DFT results

Calculations on neutral interstitial Li in cadmium(II) selenide (CdSe) (space group No. 160) (24-atom supercell, Se-rich conditions) with DFT (r2SCAN) yield a ΔE_f of 0.00 eV.
With HSE03, we obtain for the (010) surface of InAl2As3 (space group Cc) (6.2 Å film) a calculated smallest valence-to-conduction band gap at the same k-point of 1.049 eV.
With hybrid DFT (HSE06), we obtain for Be3Mn4Si3O12Se (space group P-43n) (remark: not the ground state) a net spin moment of 0.87 μ_B/atom.
Calculations on TaSe2H (space group R3m) with HSE06+D3 yield a calculated band-gap energy of 2.37 eV.
With optB88-vdW, we obtain for a (110)-oriented surface of beta-C₂CuRb (9.5 Å thick layer) (remark: doubtful: it includes the strain energy of another functional's geometry) a surface energy per unit area of 0.27 J m-2.
With hybrid DFT (HSE06), we obtain for a (100)-oriented surface of Au₂BiSn (space group No. 59) (8.8 Å thick layer) (remark: doubtful) a mean density of states in a window of roughly ±0.2 eV centred on E_F of 0.375 states/eV per atom.
Calculations on a Mo substitutional in hcp elemental silver (space group No. 194) (substituted fraction x = 1/36) with DFT (r2SCAN) (remark: doubtful) yield an energy of substitution of 2.50 eV.
With r²SCAN+SOC, we obtain for a (001)-oriented surface of Ag₂Au₅In₃ (space group No. 15) (5.2 Å thick layer) (remark: doubtful: it includes the strain energy of another functional's geometry) a surface energy per unit area of 0.72 J m-2.
With MACE-MPA-0 (machine-learned potential), we obtain for a neutral vacant Zr site (12-fold site) in OZr₄ (space group No. 221) (40-atom supercell, O-rich conditions) a ΔE_f of 0.98 eV.
Calculations on V12Zn3HgN2 (space group I4mm) with DFT (r2SCAN) yield a crystal density of 7.525 g/cm3, an average nearest-neighbor distance ⟨d_NN⟩ of 2.260 angstrom, an a-axis lattice constant of 5.712 angstrom, a c-axis lattice parameter of 14.02 angstrom, a mean Zn–neighbor distance (12 nearest neighbors) of 2.719 angstrom and a mean Hg–neighbor distance (12 nearest neighbors) of 2.797 angstrom.
Calculations on Sn6GaGe8C3 (space group P1) (far pair) with DFT (LDA) (remark: doubtful: it includes the strain energy of another functional's geometry) yield a binding energy E_b of the defect pair (negative for attraction) of -0.073 eV.
Experiment gives USb (Fm-3m) a volume of 29.66 Å³/atom (diffraction). With DFT (PBEsol), we obtain for uranium monoantimonide (USb) (space group No. 225) a cell volume per atom of 28.3 Å3/atom.
Calculations on a (110)-oriented surface of Al₂La₃Mg (space group No. 123) (7.9 Å thick layer) with mBEEF yield a mean density of states in a window of roughly ±0.2 eV centred on E_F of 1.044 states/eV per atom.
Calculations on a (001)-oriented surface of Mg₄ScSe₅ (space group No. 139) (13.7 Å thick layer) with DFT (PBEsol) yield a mean density of states in a window of roughly ±0.2 eV centred on E_F of 0.273 states/eV per atom.
Calculations on Ga9TeSe5S3 (space group P31m) (close pair) with HSE06+D3 yield a calculated largest eigenvalue gap in the neighborhood of the Fermi level of 1.726 eV, a calculated gap between the highest occupied and lowest unoccupied levels of 1.726 eV and a binding energy E_b of the defect pair (negative for attraction) of 0.082 eV.
Calculations on a Te dopant on a Cl site in ClKO₂ (space group No. 63) (substituted fraction x = 1/8) with DFT (r2SCAN) (remark: doubtful: the result may have an error that comes from the set-up or the analysis) yield a maximum spin magnetic moment on a single atom of 0.161 Bohr magnetons.
With DFT (LDA), we obtain for a Pt dopant on a Co site in B2 cobalt monoaluminide (substituted fraction x = 1/16) a mean density of states in a window of roughly ±0.4 eV centred on E_F of 0.560 states/eV per atom.
In the lab, undoped CuSiO3 (dehydrated dioptase, R-3) shows a band gap of 3.52 eV (powder, 300 K, UV-VIS reflectance). With GW (G0W0 from HSE06), we obtain for a Sn dopant on a Si site in copper(II) metasilicate (CuSiO₃) (space group No. 51) (dopant: Sn, 12.5%) (remark: not the ground state) a calculated largest eigenvalue gap in the neighborhood of the Fermi level of 5.082 eV and a calculated gap between the highest occupied and lowest unoccupied levels of 5.082 eV.
With DFT (r2SCAN), we obtain for Ag substituting for Ru (next to 8 Al, 1 Ni and 5 Ru) in TaRu3Ni3Al5 (space group P4mm) (1 in 12) a mean density of states in a window of roughly ±0.4 eV centred on E_F of 0.480 states/eV per atom.
With WC, we obtain for Ge₆NbVZr (space group No. 3) (remark: doubtful: it includes the strain energy of another functional's geometry) a formation enthalpy of -0.42 eV per atom.
With r²SCAN+D3(BJ)-ATM+SOC, we obtain for a neutral vacant Cd site (next to 1 Se and 3 Te) in ordered CdSe₀.₅Te₀.₅ (space group No. 156) (relative to the pure elements, supercell of 36 atoms) (remark: doubtful: it includes the strain energy of another functional's geometry) a ΔE_f of 2.73 eV.
With SevenNet-l3i5 (machine-learned potential), we obtain for B₂Co₂Mg (space group No. 139) a softest optical mode frequency at q = 0 (negative if unstable) of 145.6 cm⁻¹.
With DFT (PBEsol), we obtain for a (101̄0)-oriented surface of Sb₂SiZr₆ (space group No. 189) (13.0 Å thick layer) a mean density of states in a window of roughly ±0.2 eV centred on E_F of 0.820 states/eV per atom.
With BEEF-vdW, we obtain for the (11-20) surface of Hf3Co2NiSi3 (space group P3m1) (3.9 Å film) a mean density of states in a window of roughly ±0.2 eV centred on E_F of 0.747 states/eV per atom.